DFT results

1. In2Ga2P3As (R3m), -1.5% biaxial strain in the (0001) plane: DFT (PBEsol) unit-cell parameter a 3.971 angstrom, cell parameter along the c axis 40.13 angstrom, ρ 4.880 g/cm³, nearest-neighbor distance averaged over all atoms 2.421 angstrom, minimum first-shell distance around As 2.434 angstrom, longest As–neighbour distance in the first coordination sphere 2.539 angstrom
2. LaMn2Pt2As6 (C2/c): DFT (PBE) unit-cell parameter a 8.930 angstrom, b lattice parameter 8.374 angstrom, cell parameter along the c axis 11.53 angstrom, conventional-cell β 101.5 deg
3. ordered GaP0.75As0.25 (Amm2), +1.5% [100] uniaxial strain: DFT (PBEsol) unit-cell parameter a 3.944 angstrom, b lattice parameter 7.767 angstrom, cell parameter along the c axis 10.90 angstrom, ρ 4.441 g/cm³, nearest-neighbor distance averaged over all atoms 2.368 angstrom, minimum first-shell distance around P 2.351 angstrom
4. rhombohedral CdSnO3, (0001) plane strained biaxially by -0.5%: DFT (PBEsol) unit-cell parameter a 5.466 angstrom, cell parameter along the c axis 15.08 angstrom, ρ 7.129 g/cm³, nearest-neighbor distance averaged over all atoms 2.090 angstrom, minimum first-shell distance around O 2.057 angstrom, longest O–neighbour distance in the first coordination sphere 2.224 angstrom [observed: unstrained CdSnO3 (R-3): a = 5.453, c = 14.96 Å; unstrained CdSnO3 (perovskite type, Pnma): density 7.615 g/cm³ (X-ray cell volume)]